* Na2Te (space group P63/mmc): DFT-PBE ρ_calc 3.360 g cm⁻³, average nearest-neighbor distance 3.196 Å, a-axis length 5.252 Å, c lattice constant 7.182 Å, mean bond length between the Te site and its 3 nearest neighbours 3.032 Å [measured: Na2Te (Fm-3m): density = 2.9 g/cm³]
* Zr2Ga3Al3 (space group P-4m2): PET-OMAD-S (machine-learned potential) softest optical mode frequency at q = 0 (negative if unstable) 108.4 cm^-1
* corundum-type indium oxide: PET-OMat-S+D3(BJ) (machine-learned potential) volume 13.0 Å3/atom [measured: volume = 12.61 Å³/atom (diffraction)]
* B₅NP₄ (space group No. 8), under uniaxial strain of -1% in the [010] direction: DFT-PBEsol electron effective mass m* 0.38 m₀
* PtRuGeSi (space group P4mm): PET-OMat-S (machine-learned potential) elastic tensor component C11 169.2 GPa, elastic tensor component C12 207.4 GPa, elastic tensor component C13 146.0 GPa, elastic tensor component C33 257.3 GPa, elastic tensor component C44 80.72 GPa
* MgCdSSe (space group P3m1): GW (G0W0@PBEsol) calculated band gap Eg 2.82 eV
* beta-Si3N4 (space group P63/m): SCAN calculated lowest direct bandgap 5.192 eV [measured: Si3N4 (c (cubic), Fd-3m): band gap = 4.8 eV]
* orthorhombic perovskite barium titanate, under uniaxial strain of +3% in the [010] direction: DFT-PBE volume 13.9 Å3/atom [measured: unstrained BaTiO3 (Amm2): volume = 12.87 Å³/atom (diffraction)]
* FeGeRh (space group No. 189): WC D(E) averaged from about 0.2 eV below to about 0.2 eV above EF 0.692 states/eV per atom, spin polarization around the Fermi energy -65.14 %, maximum site-projected spin moment 2.830 μB
* Ti2Sn (space group P63/mmc), +1% biaxial strain in the (0001) plane, other dimensions held: DFT-PBEsol strain energy 3.214 meV per atom, direction-averaged in-plane stress σip (positive for tension) 3.172 GPa
* Co₁₅Fe₂Y₂ (space group No. 166): DFT-PBE a-axis length 8.319 Å, c lattice constant 12.08 Å
* AlGaNP (space group No. 156): DFT-PBE volume 16.1 Å3/atom
* wurtzite zinc selenide: DFT-PBE ρ_calc 5.073 g cm⁻³, average nearest-neighbor distance 2.483 Å, a-axis length 4.050 Å, c lattice constant 6.652 Å, mean bond length between the Se site and its 4 nearest neighbours 2.485 Å [measured: density = 5.26 g/cm³ (wurtzite, 300 K), a = 4.01, c = 6.54 Å (wurtzite)]
* AlAs₆Ga₃In₂ (space group No. 8), under uniaxial strain of +1% in the [100] direction: DFT-PBEsol (remark: doubtful: the gap is so narrow that the bands may be crossed or inverted) calculated lowest direct bandgap 0.112 eV
* BiLi₂NbO₆ (space group No. 38): DFT-PBE volume 15.4 Å3/atom
* CoPdSi₂ (space group No. 11): DFT-PBE volume 13.4 Å3/atom